Simulation summary

Within HSE06, a slab model of the (110) surface of BN (roughly 8 angstroms thick) is found to have a calculated Eg^dir of 4.565 eV.

Within revPBE, the (11-20) surface of GaAlPSb [R3m] (6.2 Å film) (remark: doubtful: the gap is so narrow that the bands may be crossed or inverted) is found to have a calculated Eg^dir of 0.172 eV.

In2Ga2S3Te [Cm] was studied in LDA, where its calculated Eg^dir equals 0.487 eV.

Within HSE06@PBE, GeSi3 [R3m] is found to have a calculated Eg^dir of 1.760 eV.

Within HSE06, a two-dimensional crystal of BiSbSeTe2 [P2/m] (2-layer) is found to have a calculated Eg^dir of 0.755 eV.

the In3P2As(11-20) surface [P3m1] (film thickness 6.3 Å) was studied in HSE06, where its calculated Eg^dir equals 1.425 eV.

A slab model of the (11-20) surface of Ta2AsP (~10 Å thick, outermost As replaced by Bi) was studied in HSE06 (remark: doubtful: the gap is so narrow that the bands may be crossed or inverted), where its calculated Eg^dir equals 0.140 eV.

Within LDA, α-SnSe is found to have a calculated Eg^dir of 0.668 eV. When it is measured, the smallest direct gap is 1.05 eV (orthorhombic layered Pmcn, 300 K, polarised white-light reflection/transmission).

A two-dimensional crystal of WMoS4 [C2/m] (1-layer-thick film) was studied in HSE06@PBE, where its calculated Eg^dir equals 2.352 eV. In the lab, bulk Mo0.5W0.5S2 (alloy, 2H, P63/mmc) shows a smallest direct gap of 1.94 eV (80 K, reflectance spectroscopy).

Within HSE06@PBE, a two-dimensional crystal of WSeTe [P-3m1] (1-layer-thick film) is found to have a calculated Eg^dir of 2.098 eV.

Within PBEsol+D3(BJ), the HgZn3S4(0 1 0) surface [Cm] (film thickness 3.9 Å) is found to have a calculated Eg^dir of 2.939 eV.

the MgCdSSe(11-20) surface [P3m1] (film thickness 8.3 Å) was studied in HSE06@PBE, where its calculated Eg^dir equals 3.269 eV.

Within GLLB-SC, a two-dimensional crystal of orthorhombic GeSe (3-layer) is found to have a calculated Eg^dir of 1.616 eV. Experiment gives GeSe (Pnma) a smallest direct gap of 1.52 eV (nanostructure, 4 layers, diffuse reflectance).

Within LDA, a sheet of Sn5ZnO6 [Pmm2] (2 layers) is found to have a calculated Eg^dir of 1.493 eV.

A two-dimensional crystal of epsilon-InSe (2-layer) was studied in HSE06@PBE, where its calculated Eg^dir equals 1.691 eV. Experiment gives InSe (P-6m2) an optical gap of 1.9 eV (film, 2 layers, 300 K, photoluminescence).

Within rev-vdW-DF2, a sheet of ScGe2SbS5 [P3m1] (2 layers) (remark: doubtful: the gap is so narrow that the bands may be crossed or inverted) is found to have a calculated Eg^dir of 0.091 eV.

A sheet of Zn2PI [R3m] (1 layer) was studied in HSE06+D3(BJ), where its calculated Eg^dir equals 2.052 eV.

Within HSE06, the Pb2SSe(1 0 0) surface [Pmn21] (film thickness 8.6 Å) is found to have a calculated Eg^dir of 1.684 eV. Experimentally, bulk PbS0.5Se0.5 (alloy, Fm-3m) has a band gap of 0.33 eV (300 K).

The (001) surface of ZnS2 [Pa-3] (6.0 Å film) was studied in PW91, where its calculated Eg^dir equals 2.106 eV.

A sheet of Sn2S3Se [Cm] (3 layers) was studied in r2SCAN+D3(BJ), where its calculated Eg^dir equals 1.296 eV.

the CuIn2PS2(1 0 0) surface [I-4m2] (film thickness 8.0 Å) was studied in HSE06, where its calculated Eg^dir equals 0.907 eV.

Within HSE03, GeSiN2O [Cm] is found to have a calculated Eg^dir of 4.998 eV.

the ScInGa2O6(10-10) surface [P-3m1] (film thickness 11.5 Å) was studied in PBE, where its calculated Eg^dir equals 2.001 eV.

Within PBE+D3(BJ), orthorhombic ZnSiN2 is found to have a calculated Eg^dir of 3.715 eV.

the w-AlN(10-10) surface (film thickness 10.8 Å) was studied in PBEsol, where its calculated Eg^dir equals 2.669 eV. Measurements on bulk AlN (2H, P63mc) find a band gap of 6.2 eV (300 K).

Within HSE06, a two-dimensional crystal of Sb2SeTe2 [R3m] (2-layer) is found to have a calculated Eg^dir of 0.593 eV. Experiment gives bulk Sb2SeTe2 (alloy, R-3m) a band gap of 0.42 eV (98 K, FTIR).

Within HSE06@PBE, As2O3 [Fdd2] is found to have a calculated Eg^dir of 4.584 eV. In the lab, As2O3 (monoclinic, P21/c) shows a band gap of 4.0 eV.

the Li2CaGeO4(1 0 0) surface [I-42m] (film thickness 5.1 Å) was studied in PBE, where its calculated Eg^dir equals 3.447 eV.

Within PBE, the beta-Ag2Te(0 1 0) surface (film thickness 4.5 Å) is found to have a calculated Eg^dir of 0.394 eV.

Within HSE06@PBE, Na2Zn2S3 [P21/c] is found to have a calculated Eg^dir of 3.215 eV. Experiment gives Na2Zn2S3 (C2/c) a band gap of 3.6 eV (powder, diffuse reflectance).

Within HSE06@PBE, MgCd2S3 [Pmn21] is found to have a calculated Eg^dir of 2.458 eV.

Within r2SCAN, the ferroelectric NaNO2(1 1 0) surface (film thickness 14.8 Å) is found to have a calculated Eg^dir of 2.829 eV. Experimentally, bulk NaNO2 (Imm2) has an optical gap of 3.14 eV (293 K).